When ordered GaP<sub>0.5</sub>Sb<sub>0.5</sub> (P3m1) is calculated with r2SCAN, the V/N is 24 Å³/atom. We ran MACE-MPA-0+D3(BJ) (machine-learned potential) on Hf<sub>2</sub>ZrSnS<sub>8</sub> (P1) (under an applied pressure of 1.5 GPa) and found that its V/N is 21 Å³/atom. We ran rev-vdW-DF2 on ordered Sn<sub>0.75</sub>Si<sub>0.25</sub>C (P-6m2) and found that its V/N is 16 Å³/atom. We ran PBEsol on MgLaYAl (F-43m) and found that its V/N is 26 Å³/atom. When SrAg<sub>2</sub>Ga<sub>3</sub> (P6/mmm) is calculated with MS0, the V/N is 20 Å³/atom. We ran r²SCAN+rVV10 on brucite-type H<sub>2</sub>NiO<sub>2</sub> and found that its V/N is 7 Å³/atom. Measurements on H2NiO2 (P-3m1) find a volume of 7.80 Å³/atom (293 K, diffraction). We ran EAM (force field) on MoAg (R-3m) and found that its V/N is 17 Å³/atom. When Ti<sub>4</sub>NiGaN<sub>2</sub> (P-6m2) is calculated with PBEsol, the V/N is 12 Å³/atom. When La4Ru4AlGa (C2) is calculated with r2SCAN, the V/N is 22 Å³/atom. When VSn<sub>4</sub>S<sub>4</sub>Se<sub>6</sub> (P3m1) is calculated with rev-vdW-DF2, the V/N is 24 Å³/atom. When ordered Na<sub>0.75</sub>Li<sub>0.25</sub>O (Amm2) is calculated with r²SCAN+D4 (remark: doubtful: it relaxed to a cell whose proportions differ from the given one's by over 8%), the V/N is 13 Å³/atom. When Pd12Ag3Sn (P4/mmm) is calculated with MACE-MPA-0 (machine-learned potential), the V/N is 16 Å³/atom. When Zr<sub>2</sub>AuGa<sub>3</sub> (R-3m) is calculated with r2SCAN, the V/N is 17 Å³/atom. When PbBi<sub>2</sub>S<sub>4</sub> (R-3m) is calculated with LDA, the V/N is 25 Å³/atom. In experiments on PbBi2S4 (Pnma), the volume is 25.03 Å³/atom (diffraction). We ran HSE06 on Ni<sub>2</sub>SbAsO<sub>8</sub> (Imm2) and found that its V/N is 10 Å³/atom. We ran PBEsol on Sc2HfNiCu2Al3 (Ima2) and found that its V/N is 16 Å³/atom.